ZnP4O11 (P21/c): calculated and measured properties

Volume. Calculations give 12.96 Å³/atom with r2SCAN meta-GGA. In the lab it is 12.82 Å³/atom (diffraction).